Calculated properties

| Formula | Space group | System | measured | Functional | Volume [Å³/atom] |
|---|---|---|---|---|---|
| Ba4Ge4H | P21/m, No. 11 | - | - | r²SCAN+rVV10 | 29 |
| LiMg2MnH6 | R-3 | no spin | - | r2SCAN | 7 |
| NdInTe3 | Cmcm, No. 63 | - | - | r2SCAN | 32 |
| Ba2Pb2Ti3O10 | C2, No. 5 | - | - | r²SCAN+rVV10 | 13 |
| ordered ScOI0.5Cl0.5 | Pmmn, No. 59 | - | - | HSE06+D3 | 20 |
| Cs2CuSbBr6 | R3m, No. 160 | - | - | r²SCAN+rVV10 | 35 |
| LiSiBO4 | C2221, No. 20 | - | LiSiBO4 (I-4): volume 9.29 Å³/atom (diffraction) | r2SCAN | 9 |
| ScHfO2Br2 | Pmm2, No. 25 | - | - | HSE06+D3 | 20 |
| K2NiF4-type rubidium tetrafluorozincate | I4/mmm, No. 139 | - | - | r2SCAN | 17 |
| CaNi | R-3m, No. 166 | - | - | r2SCAN | 19 |
| YAsTe | Cmcm, No. 63 | - | - | PBE | 30 |
| DyPtAs | P63/mmc | - | - | r2SCAN | 20 |